Mo₄SSe₇ [Cm, monoclinic] by GFN1-xTB (tight binding) (remark: doubtful: it relaxed to a cell whose proportions differ from the given one's by over 8%) => hole mass (harmonic mean over directions) 1.243 m_e
Cs₂MnSe₂ [Ibam, orthorhombic] by DFT-PBEsol (remark: doubtful) => hole mass (harmonic mean over directions) 1.338 m_e
Bi₂HfMgO₆ [R3, rhombohedral], in the unit cell of MgBi₂TiO₆ by DFT (LDA) (remark: doubtful) => hole mass (harmonic mean over directions) 1.469 m_e
berlinite (AlO₄P) [P3₁21, trigonal], under uniaxial strain of -1.5% in the [112̄0] direction by DFT-PBEsol (remark: doubtful) => hole mass (harmonic mean over directions) 3.876 m_e
Ca₂O₆SnZr [P4/mmm, tetragonal] by LDA (VWN) (remark: doubtful) => hole mass (harmonic mean over directions) 1.386 m_e
cubic Br₃CsPb, +1.5% biaxial (001) strain at constant perpendicular cell length by AM05 => hole mass (harmonic mean over directions) 0.173 m_e, mean in-plane stress, positive in tension 0.743 GPa; vs observed: unstrained Br3CsPb (Pnma): hole mass = 0.26 m_e (angle-resolved photoelectron spectroscopy)
HfO₉Pb₃Ti₂ [P4/mmm, tetragonal] by PBE+U (remark: doubtful) => hole mass (harmonic mean over directions) 0.457 m_e
chalcopyrite MgSiP2 [I-42d], +1.6% uniaxial strain along [001], other dimensions held by DFT-PBEsol => hole mass (harmonic mean over directions) 0.336 m_e, energy relative to the unstrained cell 1.242 meV/atom, uniaxial stress, positive in tension 1.250 GPa